First-principles data

ordered In0.25Al0.75P (P3m1, No. 156)
functional: LDA
theoretical min. direct gap: 1.576 eV

BiNbO4 (bismuth orthoniobate) (Cmc21, No. 36), uniaxial strain ε = +2.25% along [010]
functional: HISS
average volume per atom: 14.0 Å³/atom
experiment: unstrained BiNbO4 (P-1): volume 13.55 Å³/atom (diffraction)

Hf2TaW2N5 (P3m1), on the lattice of Ti2TaW2N5
functional: LDA
electronic DOS in a window of about ±0.2 eV centered on the Fermi energy: 0.234 states/eV per atom

rutile molybdenum(IV) oxide (P42/mnm, No. 136)
functional: r²SCAN
unit-cell parameter a: 4.635 Å
unit-cell edge length c: 3.188 Å
D_calc: 6.204 g cm⁻³
mean nearest-neighbor separation: 1.998 Å
shortest bond length from O to its first coordination sphere: 1.998 Å
distance from oxygen to the furthest atom in its first coordination sphere: 2.044 Å
experiment: a = 4.847, c = 2.814 Å (diffraction); MoO2 (distorted rutile, P21/c): density 6.47 g/cm³

L12 TiAl3 (Pm-3m), +0.5% uniaxial strain along [110]
functional: LDA
remark: without LO-TO splitting
highest Γ-point phonon frequency: 357 cm-1

CsPt2Se3 (R-3m)
functional: HSE06
theoretical min. direct gap: 1.778 eV

ordered SnS0.25Te0.75 (R-3m, No. 166), uniaxial strain ε = -1% along [11-20]
functional: PET-OMAD-S (machine-learned potential)
lowest zone-center optical phonon frequency (negative if imaginary): 23.82 cm-1

Zr2OS (P63/mmc, No. 194)
functional: MACE-MPA-0 (machine-learned potential)
remark: without LO-TO splitting
highest Γ-point phonon frequency: 340 cm-1

Ga2O3 (R-3), at 9 GPa
functional: PBEsol
theoretical min. direct gap: 3.329 eV
experiment: Ga2O3 (β, C2/m) at ambient pressure: smallest direct gap 4.9 eV (ARPES)

TiNbMo (Imma)
functional: PBEsol
electronic DOS in a window of about ±0.2 eV centered on the Fermi energy: 1.089 states/eV per atom
VRH shear modulus G: 57.58 GPa
E_Hill: 155.9 GPa
free-carrier plasma energy averaged over all directions: 4.607 eV
product of resistivity and electron mean free path, averaged over directions: 9.933 10⁻¹⁶ Ω m²
ν_VRH: 0.354

intermetallic YMgPd6 (P4/mmm, No. 123), in the unit cell of CaMgPd6
functional: PBEsol
basal-plane ρe-ph at room temperature: 16.42 μΩ·cm
c-axis resistivity due to electron-phonon scattering at room temperature: 16.55 μΩ·cm
electron-phonon interaction constant lambda: 0.307
electron mean free path at room temperature: 8.985 nm

potassium molybdenum fluoride (K2MoF5) (P4/mmm, No. 123)
functional: HSE06
remark: not the ground state; doubtful: two programs disagree under PBEsol
largest local magnetic moment (spin contribution): 1.946 μ_B

strontium magnesium silver silicide (SrMgAgSi2) (I-4m2, No. 119)
functional: PET-OMat-S (machine-learned potential)
average volume per atom: 21.3 Å³/atom

TiNiIrAl (F-43m), at 8 GPa
functional: PBEsol
remark: without LO-TO splitting
highest Γ-point phonon frequency: 340 cm-1

MoVN2 (P-6)
functional: r²SCAN
formation energy: -0.91 eV atom⁻¹

ordered Sr0.5Ca0.5S3 (P-4, No. 81)
functional: LDA
formation energy: -1.20 eV atom⁻¹